Calculated properties

Q: What does PET-OMat-S (machine-learned potential) give for CaMoO$_{3}$ (Cmcm, no. 63) (-1.5% biaxial strain in the (001) plane) (remark: doubtful: it relaxed to a cell whose proportions differ from the given one's by over 8%)?
A: The elastic strain energy is 4.642 meV/atom and the mean biaxial stress (tension positive) is -4.180 GPa.

Task: estimate the PBEsol+D3 result for Ga$_{2}$Al$_{3}$P$_{3}$As$_{2}$ (R3m, no. 160) (+0.75% biaxial strain in the (0001) plane).
Answer: hole effective mass m$_{h}$* harmonically averaged over directions 0.227 m_e

Q: What does LDA give for Sc$_{3}$In$_{2}$N$_{5}$ (Immm, no. 71) (at 10 GPa)?
A: The volume per atom is 11 Å^3/atom.

Task: estimate the PBE result for HZO (P2$_{1}$, no. 4) (remark: doubtful: it includes the strain energy of another functional's geometry).
Answer: formation energy from the elements -3.5 eV/atom

Q: What does PBE give for GaNbCGe (R3m, no. 160)?
A: The volume per atom is 17 Å^3/atom.

Q: What does r2SCAN give for alpha-quartz silica (P3$_{2}$21, no. 154)?
A: The energy per atom referenced to the I-42d structure is -5.80 meV/atom.

Q: What does PET-MAD-S 1.6 (machine-learned potential) give for Pt$_{3}$Zn$_{3}$SnSb (Pmm2, no. 25) (+1.5% biaxial strain in the (100) plane, other dimensions held) (remark: doubtful: it relaxed to a cell whose proportions differ from the given one's by over 8%)?
A: The elastic strain energy is 4.854 meV/atom and the mean biaxial stress (tension positive) is 2.842 GPa.

In experiments on unstrained SrO (Fm-3m), the electronic permittivity is 3.46.
Task: estimate the PBEsol result for rock-salt strontium oxide (Fm-3m, no. 225) (-1% uniaxial strain along [001]).
Answer: lowest q = 0 optical phonon frequency ν$_{opt}$ (minus sign if imaginary) 198.6 1/cm and mean clamped-ion dielectric constant 3.888

Q: What does PET-OMat-S (machine-learned potential) give for PtIr2NiSi4 (Pm)?
A: The Hill-averaged shear modulus G$_{H}$ is 88.11 GPa and the VRH-averaged elastic modulus E is 229.3 GPa.

Task: estimate the PBEsol result for Nb3VC2N2 (Cm) (+2% uniaxial strain along [001]).
Answer: computed band gap 0.0 eV

Q: What does MACE-MPA-0 (machine-learned potential) give for MgZnO$_{2}$ (P3m1, no. 156) (+1.5% shear strain between [1-100] and [11-20])?
A: The elastic strain energy is 0.378 meV/atom and the shear component of the stress tensor is 0.658 GPa.

Task: estimate the r2SCAN result for Cd$_{2}$SeTe (R3m, no. 160) (on the lattice of Hg2SeTe).
Answer: computed band gap 0.6 eV

Q: What does PBE give for Ti$_{2}$Ag (I4/mmm, no. 139) (on the lattice of Zr2Ag)?
A: The Fermi-surface average of v$_{F}$ is 3.074 10⁵ m/s.

Q: What does PBE give for GaIn2SbAs2 (I-4m2) (remark: doubtful)?
A: The Hill-averaged shear modulus G$_{H}$ is 23.81 GPa, the VRH-averaged elastic modulus E is 60.98 GPa, the elastic stiffness coefficient c$_{11}$ is 79.87 GPa, the elastic stiffness coefficient c$_{12}$ is 24.07 GPa, the elastic stiffness coefficient c$_{13}$ is 34.92 GPa and the elastic stiffness coefficient c$_{33}$ is 69.53 GPa.

Task: estimate the PBE result for Nb3Si (Pm-3m).
Answer: formation energy from the elements -0.2 eV/atom

Q: What does rigid-ion Morse (force field) give for ZrGeSi$_{2}$O$_{8}$ (C2/m, no. 12) (+1.6% biaxial strain in the (001) plane)?
A: The elastic strain energy is 6.992 meV/atom and the mean biaxial stress (tension positive) is 7.102 GPa.

Q: What does PBEsol give for Ba3SnNb2O9 (P-3m1) (+2.25% shear strain between [11-20] and [1-100])?
A: The hole effective mass m$_{h}$* harmonically averaged over directions is 0.496 m_e, the elastic strain energy is 1.450 meV/atom and the shear component of the stress tensor is 1.344 GPa.

Q: What does PBE give for beta-manganese dioxide (-0.5% biaxial strain in the (100) plane)?
A: The magnetization M is 0.0 Bohr magnetons per atom.

As measured, Ag3AsS3 (R3c) has a formation enthalpy of -111.3 kJ/mol (powder, 298 K, high-temperature reaction calorimetry).
Task: estimate the PBEsol result for proustite silver thioarsenite.
Answer: formation energy from the elements -0.1 eV/atom

Q: What does r²SCAN+D3(BJ)-ATM give for SnGeSi$_{2}$O$_{8}$ (Pm, no. 6) (+0.75% biaxial strain in the (001) plane)?
A: The average electron effective mass is 0.35 m_e.

Q: What does r2SCAN give for LaTiSi$_{2}$ (Pmn2$_{1}$, no. 31)?
A: The computed band gap is 0.0 eV.

In experiments on Bi2Se2Te (R-3m), the volume is 29.43 Å³/atom (diffraction).
Task: estimate the rev-vdW-DF2 result for skippenite (Bi2Se2Te) (R-3m).
Answer: volume per atom 31 Å^3/atom

Q: What does PBE+U give for La$_{2}$Tl$_{2}$V$_{3}$O$_{10}$ (I4/mmm, no. 139)?
A: The unit-cell edge length a is 3.952 angstrom and the lattice parameter c is 30.88 angstrom.

When unstrained Na3Sb (P63/mmc) is measured, the volume is 29.48 Å³/atom (diffraction).
Q: What does r2SCAN give for hexagonal sodium antimonide (+3% uniaxial strain along [1-100])?
A: The volume per atom is 30 Å^3/atom.

Q: What does PBEsol give for Sn$_{3}$Si$_{7}$C$_{2}$ (P3m1, no. 156) (at 4 GPa)?
A: The (V − V$_{0}$)/V$_{0}$ is -4.838 %.

Task: estimate the r²SCAN+rVV10 result for cubic cesium germanium iodide (remark: doubtful: it includes the strain energy of another functional's geometry).
Answer: energy per atom referenced to the P4/mbm structure 10.08 meV/atom

Task: estimate the r²SCAN+rVV10 result for Na$_{3}$In$_{2}$F$_{5}$ (I4/mmm, no. 139) (remark: doubtful: it includes the strain energy of another functional's geometry).
Answer: formation energy from the elements -2.5 eV/atom

Q: What does MACE-MPA-0 (machine-learned potential) give for Cu$_{2}$Ag$_{5}$In$_{3}$ (Pm, no. 6) (+3% biaxial strain in the (001) plane)?
A: The volume per atom is 20 Å^3/atom.

Q: What does PBE give for TaRu (P4/mmm) (+2% biaxial strain in the (001) plane, other dimensions held)?
A: The mean density of states in a window of roughly ±0.2 eV centred on E$_{F}$ is 1.077 states/eV per atom, the Fermi-surface average of v$_{F}$ is 4.442 10⁵ m/s, the elastic strain energy is 22.07 meV/atom and the mean biaxial stress (tension positive) is 10.43 GPa.

Task: estimate the PET-OMat-S (machine-learned potential) result for Hf3ZrTi2N6 (P-1).
Answer: bulk modulus B$_{0}$ 248 GPa

Task: estimate the PBE result for Mg$_{8}$S$_{7}$Se (P3m1, no. 156).
Answer: average electron effective mass 0.26 m_e

Task: estimate the PBE result for Al$_{3}$NSb$_{2}$ (P3m1, no. 156) (-3.6% biaxial strain in the (0001) plane).
Answer: mean biaxial stress (tension positive) -2.485 GPa